Simulation summary

DFT (r2SCAN) predicts that the (331) surface of LiPdAl2 in Fm-3m has a work function Φ of 3.7 eV. a Pourbaix diagram (r2SCAN+rVV10, with tabulated energies of ions and oxides) gives Tl<sub>7</sub>ReP<sub>8</sub>O<sub>16</sub>F<sub>16</sub> in C2/m (pH: 7) an energy above the Pourbaix hull at pH = 7 and E = 1.23 V of 0.70 eV per atom, a fraction of non-O, non-H atoms dissolved or released as gas at pH 7 and 1.23 V of 78 % and a volume of oxygen-bearing solid decomposition products relative to the original volume at 1.23 V and pH 7 of 0.3. derived from HSE06, and from the study of a defect (r2SCAN+rVV10, against HSE06's band edges, with one trapped carrier's self-interaction removed) predicts that Be substituting for Al (Be<sub>Al</sub>) in AlIrI<sub>2</sub>Br<sub>4</sub> in C2/c has a depth of the dopant acceptor level from the nearest band edge of 0.75 eV. hybrid DFT (HSE06) predicts that CsScTe2 in P63/mmc has a theoretical bandgap energy of 1.6 eV. r2SCAN+rVV10 gives La<sub>6</sub>PtI<sub>10</sub> in P-1 a D<sub>calc</sub> of 5.35 g/cm³, an E<sub>compound</sub> − E<sub>competing</sub> phases of 4 meV per atom and a cohesion energy of 4.28 eV per atom. DFT (r2SCAN) predicts that NaCaSbO4 in Pbcn has a theoretical bandgap energy of 3.4 eV. DFT-PBEsol gives TiO in P-62m an area-averaged γ of the equilibrium crystal shape (ECS) of 1.80 J m⁻², a percentage of total facet area from the dominant form in the equilibrium morphology of 56 %, a flatness of the Wulff construction of 1.12, a crystal elongation from the Wulff construction of 1, an equilibrium crystal shape (ECS) sphericity Ψ of 0.93 and a formation energy of a 5 nm nanoparticle of -2.562 eV per atom. DFT (r2SCAN) predicts that Nb4Ni14PbSb2 in I4/mmm has a ΔE<sub>f</sub> of -0.2 eV per atom. DFT (r2SCAN) gives Sr<sub>2</sub>ThSi<sub>4</sub>O<sub>12</sub> in P4/nbm a V/N of 14 Å^3/atom. r2SCAN+rVV10 gives rhodium(III) oxide(01-15) surface in R-3c an E<sub>surf</sub> of 2.3 J m⁻². r2SCAN+rVV10 predicts that the (010) surface of HfSc₂₂EuTe₁₂Se₂₄ in Pmm2 has an E<sub>surf</sub> of 0.5 J m⁻². r2SCAN+rVV10 gives Ba<sub>2</sub>MgS<sub>3</sub>(111) surface in Pnma an E<sub>surf</sub> of 0.8 J m⁻². DFT (r2SCAN) predicts that Sc<sub>4</sub>Zr<sub>2</sub>Cu<sub>8</sub>Be<sub>12</sub>Zn<sub>3</sub>(100) surface in C2/m has an E<sub>surf</sub> of 2.0 J m⁻². r2SCAN+rVV10, without spin-orbit coupling, averaged at 300 K, over all directions gives As2S3 in Ia-3 an average hole effective mass of 3.08 m_0. hybrid DFT (HSE06) gives Sr4Zn4Ge19 in I-43m a theoretical minimum direct band gap of 0.40 eV and a theoretical SOC-corrected band gap of 0.34 eV. r2SCANh gives Ge<sub>23</sub>N<sub>32</sub>Te in R-3m (non-spin-polarized) a V/N of 10 Å^3/atom.